First-principles data

Formula & Space group & System & Functional & Remark & Result & experiment \\
\hline
KLiMgTe$_{2}$ & I$\bar{4}$m2, tetragonal & - & r²SCAN & - & modulus of rigidity 7 GPa; modulus of elasticity in tension 20 GPa & - \\
SmCuTh$_{2}$N$_{4}$ & P$\bar{3}$m1, trigonal & - & r²SCAN & 4f moments left out & magnetic moment 0.00 Bohr magnetons per atom & - \\
ThNiPb & F$\bar{4}$3m, cubic & - & r²SCAN & - & volume per atom 24.2 Å³/atom & - \\
MgZr$_{3}$Ga$_{2}$ & Pmma, orthorhombic & - & r²SCAN & - & mass density 6.21 g/cm3; energy of cohesion 4.55 eV/atom; density of states at the Fermi level 0.49 per eV per atom & - \\
LiV$_{2}$F$_{6}$ & P$\bar{3}$1c, trigonal & transition: Curie & r2SCAN+U fit to orders, Monte Carlo & - & Curie temperature from energy mapping 105 K & - \\
Ti$_{2}$CN & I4$_{1}$/amd, tetragonal & no spin & r²SCAN & - & formation energy per atom -1.51 eV/atom & - \\
MnNb$_{2}$O$_{6}$ & P4$_{2}$/mnm, tetragonal & - & r2SCAN+U & - & largest site-resolved magnetic moment 4.16 μB; magnetic polarization J 0.00 T; energy gain of the FM state over the most stable alternative spin configuration -7 meV per magnetic atom & - \\
SrZnIn & P6$_{3}$/mmc, hexagonal & - & r²SCAN & - & mass density 5.39 g/cm3; formation energy ΔE$_{cp}$ relative to the most competing phases 30 meV/atom; energy of cohesion 2.31 eV/atom; density of states at the Fermi level 0.51 per eV per atom & - \\
Sr2CoSi2O7 & P42/mnm & - & r2SCAN+U & - & magnetic moment 0.00 Bohr magnetons per atom & Sr2CoSi2O7 (P-421m): saturation moment per atom = 0.2917 μB (single crystal, in a saturating field, 2 K, high-field magnetization up to 32 T) \\
NaAlS$_{2}$ & I$\bar{4}$2d, tetragonal & - & r2SCAN+rVV10 & - & mass density 2.14 g/cm3; energy of cohesion 4.17 eV/atom & - \\
NiTiO2F2 & I41md & - & r2SCAN+U & - & volume per atom 10.8 Å³/atom & - \\
CaZn$_{2}$ & Fd$\bar{3}$m, cubic & - & r²SCAN & - & calculated bandgap energy 0.00 eV & - \\